{"compound": "Mg11GaSe4S8", "space_group": "P1, No. 1", "method": "r2SCANh", "net magnetic moment [μB per atom]": 0.00}
{"compound": "ZrO2", "space_group": "C2/m, No. 12", "method": "r²SCAN", "computed least direct gap [eV]": 5.18, "experimental value": "ZrO2 (monoclinic, P21/c): smallest direct gap 5.3 eV (electron energy loss spectroscopy)"}